DFT results

When Sr2RuSnO6 (space group I4/m) is calculated with GGA-PBEsol (remark: not the ground state), the net magnetic moment μ is 0.20 μB/atom.
When In1 Te1 (space group P6₃/mmc) (on the lattice of InSe) is calculated with r2SCAN+D3(BJ), the computed min. direct gap is 1.624 eV. Experimentally, unstrained In1 Te1 (tetragonal TlSe-type, I4/mcm) has a band gap of 0.4 eV (77 K, scanning tunnelling spectroscopy).
We ran GGA-PBEsol on Al1 Co1 O6 Y2 (space group P-6m2) (remark: not the ground state) and found that its net magnetic moment μ is 0.19 μB/atom.
We ran GGA-PBEsol on GaAlPAs (space group Pmm2) and found that its conduction-band effective mass is 0.31 m_e.
When ordered Sn₀.₅Ge₀.₅S (space group Pmc2₁) is calculated with rVV10, the compression modulus is 32 GPa.
When ordered Cd₀.₅Zn₀.₅O (space group P3m1) (+2.25% biaxial strain in the (0001) plane) is calculated with DFT-LDA, the volume per atom is 13.7 Å³ per atom.
We ran GGA-PBEsol on 2H-Si₀.₅Ge₀.₅ (-1.2% uniaxial strain along [11-20]) and found that its energy relative to the unstrained structure is 1.544 meV per atom and its stress along the uniaxial loading direction (positive for tension) is -1.895 GPa.
When Al1 As6 B5 (space group P-6m2) is calculated with HSE06 hybrid DFT, the computed energy gap is 0.83 eV.
We ran rSCAN on S2 Se1 Zn3 (space group P3m1) (at 3 GPa) and found that its conduction-band effective mass is 0.18 m_e.
We ran GGA-PBEsol on an atomically thin sheet of Br1 Hf1 P1 Pb1 and found that its average nearest-neighbor distance is 2.637 Å, its distance between the outermost atomic planes is 7.359 Å, its unit-cell edge length a is 3.551 Å, its b is 6.054 Å and its average distance from the Hf site to its 5 nearest neighbors is 2.644 Å.
When O6 S1 Te1 (space group R-3) (at 3 GPa) is calculated with GW (G0W0 from PBEsol), the computed energy gap is 2.89 eV.
We ran optB88-vdW on AuCuSn2 (space group P-3m1) (-1.5% uniaxial strain along [0001]) and found that its density of states within about 0.2 eV of the Fermi energy is 0.339 states/eV per atom, its ⟨vF⟩ is 11.15 10⁵ m/s and its stress along the uniaxial loading direction (positive for tension) is -1.828 GPa.